Computed values

formula & space group & system & method & remark & volume [Å³/atom] & experiment \\
\hline
orthorhombic lithium gallium oxide & Pna2₁ & - & PBEsol & - & 11 & volume = 10.75 Å³/atom (diffraction) \\
trigonal ordered Mg₀.₅Cd₀.₅ & P3m1 & +4.5% equibiaxial strain in (0001) & PBE & - & 23 & unstrained Mg0.5Cd0.5 (Pmma): volume = 21.31 Å³/atom (diffraction) \\
monoclinic ZrLa₂MgO₆ & P2₁/c & - & MACE-MPA-0 (machine-learned potential) & - & 14 & - \\
SnGe2Se2Te & Immm & - & PBE & - & 26 & - \\
rhombohedral GaBP₂ & R3m & -1% equibiaxial strain in (0001) & PBE & - & 16 & - \\
B2 LuIr & Pm-3m & - & PET-OMat-S (machine-learned potential) & - & 19 & volume = 18.50 Å³/atom (diffraction) \\
zincblende zinc sulphide & F4̄3m & - & LDA & - & 19 & volume = 19.78 Å³/atom (diffraction) \\
trigonal magnesium germanium nitride & P3m1 & +0.8% [0001] uniaxial strain & PBE+D3 & - & 12 & - \\
trigonal SnZrHfSe₆ & P3m1 & +2% equibiaxial strain in (0001) & PBE+D3(BJ) & - & 26 & - \\
HfSiO4 & Pc & - & SevenNet-l3i5 (machine-learned potential) & - & 10 & HfSiO4 (I41/amd): volume = 10.73 Å³/atom (diffraction) \\
tetragonal CdSn₄S₅ & I4̄m2 & - & vdW-DF-C09 & doubtful: it relaxed to a cell whose proportions differ from the given one's by over 8% & 29 & - \\
rocksalt sodium iodide & - & - & PBE & - & 35 & volume = 33.90 Å³/atom (diffraction) \\
InGaAs2 & P3m1 & - & PBEsol & - & 25 & - \\
Ba3ZrTi2O9 & P4mm & -0.5% uniaxial strain along [001] & rigid-ion Morse (force field) & - & 14 & - \\
InGaNAs & R3m & - & PBE & - & 20 & - \\
rhombohedral TaZrC₂ & R3̄m & - & PBEsol & - & 12 & - \\
cubic vanadium & Im3̄m & - & PET-OMat-S (machine-learned potential) & - & 13 & volume = 13.86 Å³/atom (diffraction) \\
orthorhombic RuTiBa₂O₆ & Amm2 & - & SevenNet-0 (machine-learned potential) & - & 13 & - \\
cubic AlPt₃ & Pm3̄m & -1.5% [110] uniaxial strain & PET-OMat-S (machine-learned potential) & - & 15 & - \\
Ga4PAs2Sb & Pmm2 & - & LDA & - & 23 & - \\
vacancy-ordered double perovskite cesium hexaiodoplatinate & - & - & CHGNet 0.3.0 (machine-learned potential) & - & 45 & volume = 40.73 Å³/atom (diffraction) \\
ilmenite-type magnesium metagermanate & R3̄ & - & PET-OMAD-S (machine-learned potential) & - & 10 & volume = 9.67 Å³/atom (diffraction) \\
trigonal GaCu₂ScO₄ & P3̄m1 & - & PBEsol & - & 12 & - \\
monoclinic ordered W₀.₇₅Mo₀.₂₅Si₂ & P2/m & -1.5% equibiaxial strain in (010) & r²SCAN & - & 13 & - \\